Computed values

PBEsol gives LaCoBe2 [R-3m] a V/N of 15.4 Å³/atom.
r2SCAN gives ZrGe2O6 [R3] a V/N of 11.3 Å³/atom.
r2SCAN predicts that CaCu4In [F-43m] has a V/N of 15.5 Å³/atom.
r2SCAN gives LiVN2 [I-42d] a V/N of 11.2 Å³/atom.
r2SCAN gives Pt4SiH2 [P4/mmm] a V/N of 12.3 Å³/atom.
r2SCAN predicts that Y2SiS [I41/amd] has a V/N of 23.3 Å³/atom.
r2SCAN predicts that MgZnTh2N4 [Pmc21] has a V/N of 13.8 Å³/atom.
r2SCAN+rVV10 predicts that thorium monotelluride [Fm-3m] has a V/N of 31.2 Å³/atom. In the lab, ThTe (Pm-3m) shows a volume of 27.96 Å³/atom (diffraction).
r2SCAN predicts that silver sulfide [Cmcm] has a V/N of 20.4 Å³/atom. When Ag2S (P21/c) is measured, the volume is 18.93 Å³/atom (diffraction).
r2SCAN gives Re2Ga3Ge3 [Cmmm] a V/N of 18.3 Å³/atom.
PBE predicts that TaCuZn [Imma] has a V/N of 14.4 Å³/atom.
r2SCAN+D4 gives 2H-molybdenum disulfide a V/N of 18.3 Å³/atom. Measurements on MoS2 (P63/mmc) find a volume of 17.86 Å³/atom (diffraction).
PBEsol predicts that TaBeB [P-6m2] has a V/N of 9.8 Å³/atom.
r2SCAN predicts that SrMg2SiH2 [P-3m1] has a V/N of 19.1 Å³/atom.
r2SCAN+rVV10 predicts that Na2SrSnS4 [I-42m] has a V/N of 24.9 Å³/atom. In the lab, Na2SrSnS4 (R3c) shows a volume of 24.32 Å³/atom (296 K, diffraction).
r2SCAN predicts that Rb2CaNiH6 [Fm-3m] has a V/N of 13.9 Å³/atom.